Simulation summary

Formula  Space group  Case  Theory  Remark  Result  expt.
Ca2CuZn3  R-3m, No. 166  -  r2SCAN  -  E_form -0.22 eV/atom  -
SrCaS2  R-3m  -  PET-MAD-S 1.6 (machine-learned potential)  -  isotropic shear modulus μ (Hill approximation) 36.55 GPa; aggregate Young's modulus Y (VRH) 89.99 GPa; elastic constant C11 101.3 GPa; elastic constant C12 29.60 GPa; elastic constant C13 36.19 GPa; elastic constant C33 95.27 GPa  -
BaPbSe2  P4/mmm, No. 123  -  PET-OMat-S (machine-learned potential)  -  E_form -1.28 eV/atom  -
PtTiNb2S8  P3m1, No. 156  (0001) plane strained biaxially by +2.4%  r²SCAN+D3(BJ)  without LO-TO splitting  highest phonon wavenumber at q = 0 (without LO–TO splitting) 383 1/cm  -
WAs2  C2/m, No. 12  (010) plane strained biaxially by +1.2%  v2-sregTM  -  density of states within about 0.2 eV of the Fermi energy 0.396 states/eV per atom  -
Ba2MgCu  R3m, No. 160  -  r2SCAN  -  ρλ perpendicular to the c-axis 20.48 10⁻¹⁶ Ω m²; c-axis resistivity–mean free path product 27.73 10⁻¹⁶ Ω m²  -
Al2BP3  I-4m2, No. 119  +6.75% shear deformation between [110] and [001]  r2SCAN  -  calculated E_gap 0.90 eV  -
ScGaAl2N4  Cmmm, No. 65  -  r2SCAN  -  unit cell dimension a 5.957 Å; length of lattice vector b 8.424 Å; c 3.002 Å; ρ 4.953 g/cm³; mean nearest-neighbour distance 2.088 Å; smallest first-neighbour distance of gallium 2.061 Å  -
Sr3SSe2  Immm, No. 71  -  PBEsol+D3(BJ)  -  compression modulus 53 GPa  -
Pb2Mn2S3Te  Pm, No. 6  -  HSE06  not the ground state; without LO-TO splitting  highest phonon wavenumber at q = 0 (without LO–TO splitting) 316 1/cm  -
Mg3PdGa2Al3  P-62m, No. 189  -  HSE06  -  calculated E_gap 0.00 eV  -
Te4As3PCl4  P3m1  -  PET-MAD-S 1.6+D3(BJ) (machine-learned potential)  -  cell volume per atom 26.3 Å^3/atom  -
BeZn2O3  Imm2  -  DSH  -  calculated E_gap 5.01 eV  -
Rb2ZrClBr5  I4mm  -  HSE06  -  cell volume per atom 35.4 Å^3/atom  -
Cs2Mg3Zr2S8  P-1, No. 2  -  HSE06  -  calculated E_gap 2.93 eV  -
TiGeO4  I-4m2, No. 119  -3.6% biaxial strain parallel to (110), zero out-of-plane strain  HISS  -  lowest zone-center optical phonon frequency (negative if imaginary) 206.9 1/cm  -
Ga3BN2P2  P-4m2, No. 115  -  TASK  -  calculated E_gap 0.95 eV  -
VSe2  P63/mmc  on the lattice of VS2  HSE06+D3(BJ)  -  density of states within about 0.2 eV of the Fermi energy 0.102 states/eV per atom; spin polarization ratio near the Fermi energy -16.61 %; maximum local spin moment 1.000 μ_B  -
Na2PbSnCl6  R3, No. 146  -  r²SCAN+rVV10  -  E_form -1.63 eV/atom  -
fluorite-type CoSi2  Fm-3m, No. 225  (001) plane strained biaxially by +2%  OFR2  -  cell volume per atom 12.7 Å^3/atom  unstrained CoSi2 (Fm-3m): volume 12.87 Å³/atom (diffraction)
Ni3PdSi8  Pm-3m, No. 221  -  PET-OMat-S (machine-learned potential)  -  shear sound speed (polycrystalline) 2.307 km/s; θ_D from the mean sound velocity 322.6 K  -
Zn6SeTe5  P3m1, No. 156  -  Stillinger-Weber (force field)  -  cell volume per atom 27.4 Å^3/atom  -
Hf3PtZn2  P-3m1, No. 164  -  PET-OMat-S (machine-learned potential)  -  E_form -0.43 eV/atom  -
Cd2HgZnS4  R3m, No. 160  -  PBEsol  -  E_form -0.55 eV/atom  -
Ag4Hg2Si2Te5Se3  P1, No. 1  -  LDA  doubtful: it includes the strain energy of another functional's geometry  E_form -0.10 eV/atom  -
ZnHfO3  R-3, No. 148  -  SevenNet-l3i5 (machine-learned potential)  -  elastic constant C11 260.9 GPa; elastic constant C12 143.8 GPa; elastic constant C13 80.56 GPa; elastic constant C33 180.6 GPa; elastic constant C44 3.56 GPa  -
Cu2HgBrCl2I  P1, No. 1  (001) plane strained biaxially by +0.8%  GFN1-xTB (tight binding)  -  E(ε) − E(0) 0.291 meV atom⁻¹; average in-plane normal stress (+ tensile, − compressive) 0.205 GPa  -
cubic double perovskite Pb2ScNbO6  -  -  HISS  -  calculated E_gap 4.21 eV  Pb2ScNbO6 (alloy, Pm-3m): band gap 3.2 eV (optical absorption edge)
MgLaPd2  R-3m  -  MACE-MPA-0 (machine-learned potential)  without LO-TO splitting  highest phonon wavenumber at q = 0 (without LO–TO splitting) 261 1/cm  -
SnHfSiGeO7  P1, No. 1  -  optPBE-vdW  -  electron effective mass m* 1.47 m₀  -
HgMg5S3Se3  P3m1, No. 156  -  SCAN+rVV10  -  cell volume per atom 24.6 Å^3/atom  -
GaTaO4  C2/m, No. 12  -  PET-OMAD-S (machine-learned potential)  without LO-TO splitting  highest phonon wavenumber at q = 0 (without LO–TO splitting) 922 1/cm  -